DFT results

* KAlSnO4 (space group I-4): RS-DDH calculated smallest direct gap 6.784 eV
* K2PtS2 (space group Immm), +3% biaxial strain in the (010) plane: M06 calculated smallest direct gap 3.981 eV
* Ga4PAsSb2 (space group I-4): DFT-LDA calculated smallest direct gap 0.247 eV
* SrCaSc2P2O2 (space group Pm): hybrid DFT (HSE06) calculated smallest direct gap 2.498 eV
* Cd8S6SeTe (space group R3m), +1% uniaxial strain along [0001]: r2SCAN50 calculated smallest direct gap 2.749 eV, strain energy 0.626 meV/atom, applied uniaxial stress (σ > 0 for tension) 0.757 GPa
* LaAlTe2 (space group Pm), -2.4% uniaxial strain along [001]: GW (G0W0@r2SCAN) calculated smallest direct gap 0.809 eV
* Cd5S4Se (space group Cm), +4.5% uniaxial strain along [010]: M08-HX calculated smallest direct gap 3.878 eV
* HgP2 (space group Pna21), +1.5% uniaxial strain along [001], other dimensions held: DFT (r2SCAN) calculated smallest direct gap 1.550 eV
* CdPbGeO4 (space group Pmc21), +0.8% biaxial strain in the (100) plane: hybrid DFT (HSE06) (remark: doubtful) calculated smallest direct gap 0.310 eV
* Y2C3N6 (space group C2/m): MN12-SX calculated smallest direct gap 3.559 eV
* Ge3Si5 (space group R3m), +1.6% uniaxial strain along [0001]: hybrid DFT (HSE06) calculated smallest direct gap 1.550 eV, strain energy 2.980 meV/atom, applied uniaxial stress (σ > 0 for tension) 2.822 GPa
* Sn3Pt2S8Se2 (space group P3m1): optB86b-vdW calculated smallest direct gap 1.302 eV
* Lu3AuO6 (space group P-1): N12 calculated smallest direct gap 2.106 eV
* AgCuGa2Se4 (space group I-42m), on the lattice of AgCuAl2Se4: hybrid DFT (HSE06) calculated smallest direct gap 0.903 eV
* TlSbF6 (thallium hexafluoroantimonate) (space group R-3): MS-B86bl calculated smallest direct gap 5.400 eV
* SiC (silicon carbide) (space group I212121): hybrid DFT (HSE06) calculated smallest direct gap 0.168 eV; vs measured: SiC (cubic, F-43m): smallest direct gap = 6.0 eV (300 K)
* Mg3Cd2ZnTe6 (space group P3m1): hybrid DFT (HSE06) calculated smallest direct gap 1.950 eV
* Ti2Rh2AsP (space group P-4m2): hybrid DFT (HSE06) calculated smallest direct gap 1.637 eV
* marcasite FeS2 (space group Pnnm), -0.75% biaxial strain in the (001) plane: HSEsol calculated smallest direct gap 2.988 eV
* Sc3AlN4 (space group Pm-3m), +4.5% biaxial strain in the (001) plane: rMS-RPBEl calculated smallest direct gap 0.638 eV
* MgCu2Se2 (space group P-3m1): HISS+SOC calculated smallest direct gap 2.055 eV, harmonic mean of the directional hole effective masses 0.706 m_e
* SrLi2GeS2Se2 (space group C2): hybrid DFT (HSE06) calculated smallest direct gap 2.615 eV
* NaClF (space group I4/mmm): hybrid DFT (HSE06) calculated smallest direct gap 3.670 eV
* chalcostibite copper antimony disulfide, +2.4% biaxial strain in the (100) plane: N12-SX calculated smallest direct gap 1.383 eV; vs measured: unstrained CuSbS2 (Pnma): smallest direct gap = 1.45 eV (powder, diffuse reflectance)
* AgInSiSe4 (space group I-4): hybrid DFT (HSE06) calculated smallest direct gap 2.373 eV, harmonic mean of the directional hole effective masses 0.968 m_e
* CsBaIrH6 (space group F-43m): hybrid DFT (HSE06) calculated smallest direct gap 4.236 eV
* BaSrMgB2S6 (space group Cm), -2% biaxial strain in the (100) plane: DFT (PBEsol) calculated smallest direct gap 1.500 eV
* Zn5SSe4 (space group R3m), +2.4% biaxial strain in the (11-20) plane: hybrid DFT (HSE06) calculated smallest direct gap 2.219 eV; vs measured: ZnS0.2Se0.8 (P63mc): band gap = 2.84 eV (nanostructure, UV-vis absorption edge)
* CdZn2In2O6 (space group R3m): hybrid DFT (HSE06) calculated smallest direct gap 2.062 eV
* CsK2Br3 (space group P-3m1): DD-r2SCANH calculated smallest direct gap 7.464 eV
* CdCN2 (cadmium cyanamide) (space group R-3m), +1.6% biaxial strain in the (11-20) plane: hybrid DFT (HSE06) calculated smallest direct gap 3.592 eV, strain energy 3.822 meV/atom, average in-plane normal stress (+ tensile, − compressive) 2.968 GPa
* Al3NP2 (space group P3m1), -2% biaxial strain in the (0001) plane: hybrid DFT (HSE06) calculated smallest direct gap 0.757 eV, strain energy 9.391 meV/atom, average in-plane normal stress (+ tensile, − compressive) -4.580 GPa